We ran PBE+SOC on rocksalt rubidium bromide (space group Fm-3m) and found that its calculated smallest direct gap is 4.128 eV. Experiment gives RbBr (Fm-3m) a band gap of 7.5 eV (at an uncertain temperature). When Mg2STe (space group P3m1) is calculated with hybrid DFT (HSE06), the calculated smallest direct gap is 2.322 eV. We ran PBE+D3(BJ) on Al2GaPAs2 (space group P3m1) (at a pressure of 2 GPa) and found that its calculated smallest direct gap is 1.560 eV. When hafnium titanate (space group C2) ((001) in-plane biaxial strain of -2%) is calculated with B3LYP, the calculated smallest direct gap is 4.473 eV. When SnCdSi2O6 (space group C2/c) ((001) in-plane biaxial strain of +2.4%) is calculated with HSE06@PBE, the calculated smallest direct gap is 3.966 eV. When bismuth(III) chloride (space group P63/m) is calculated with hybrid DFT (HSE06), the calculated smallest direct gap is 4.058 eV. When Al2AsSb (space group R3m) (+2.4% biaxial strain in the (10-10) plane) is calculated with DFT (LDA) (remark: doubtful: the gap is so narrow that the bands may be crossed or inverted), the calculated smallest direct gap is 0.053 eV. When příbramite (copper antimony diselenide) (space group Pnma) is calculated with GLLB-SC, the calculated smallest direct gap is 1.487 eV. We ran hybrid DFT (HSE06) on a two-dimensional (2D) nanosheet of moly disulfide (uniaxial strain of +1.6% in the sheet plane, transverse to the shortest primitive vector, no Poisson relaxation) and found that its calculated smallest direct gap is 2.046 eV. When InAlN2 (space group P3m1) (+3% uniaxial strain along [0001]) is calculated with WC, the calculated smallest direct gap is 0.426 eV. Measurements on Al0.5In0.5N (alloy, wurtzite, P63mc) find an optical gap of 2.56 eV (film, sputtered on sapphire, degenerate n-type 10^20-10^21 cm-3, Burstein-Moss shifted). We ran HSE06@PBE on InGaTe2 (space group I222) (-1% uniaxial strain along [100]) (remark: doubtful: the step to a band edge, which was taken from another method's bands, may not hold here) and found that its calculated smallest direct gap is 0.449 eV. When titanium(IV) oxide (space group P42/mnm) (cell parameters taken from SnO2) is calculated with mBJ, the calculated smallest direct gap is 2.340 eV. In experiments on unstrained TiO2 (anatase, I41/amd), the smallest direct gap is 3.5 eV. We ran HSE06@PBE on Ag2HBr (space group P4/nmm) and found that its calculated smallest direct gap is 2.067 eV. When KPS3 (space group C2/m) is calculated with rev-vdW-DF2, the calculated smallest direct gap is 1.798 eV. When gamma-CuI (space group F-43m) is calculated with GFN1-xTB (tight binding), the calculated smallest direct gap is 2.678 eV. In experiments on it, the band gap is 3.12 eV (γ, cubic, direct, at low temperature). We ran HSE06+D3(BJ) on alpha-quartz SiO2 (space group P3121) (+1.5% biaxial strain in the (0001) plane) and found that its calculated smallest direct gap is 7.662 eV. Experiment gives unstrained SiO2 (P42/mnm) an optical gap of 8.75 eV (single crystal, 290 K, optical absorption threshold). We ran PBE0 on Be4Te3Se (space group P-43m) and found that its calculated smallest direct gap is 3.397 eV. We ran DFT-PBE on TaBiBa2O6 (space group Pmm2) ((001) in-plane biaxial strain of +4.5%) and found that its calculated smallest direct gap is 2.011 eV. Measurements on TaBiBa2O6 (R-3) find a band gap of 3.2 eV (film, 40 nm, optical absorption). We ran hybrid DFT (HSE06) on GaScO3 (space group R-3) and found that its calculated smallest direct gap is 6.133 eV. We ran DFT-PBE on PbLi4Se2I2 (space group P4/mmm) (uniaxial strain ε = +2.4% along [100]) and found that its calculated smallest direct gap is 0.783 eV. When TlGaSeTe (space group R3m) is calculated with PBE+D3(BJ) (remark: doubtful: the gap is so narrow that the bands may be crossed or inverted), the calculated smallest direct gap is 0.040 eV. When α-cristobalite-like carbon dioxide is calculated with HSE06@PBE, the calculated smallest direct gap is 9.216 eV. We ran PBE0@PBE on LaYAlGaO6 (space group R3) (+3% biaxial strain in the (0001) plane) and found that its calculated smallest direct gap is 6.110 eV. We ran DFT-PBE on CaCO3 (space group R3m) and found that its calculated smallest direct gap is 4.441 eV.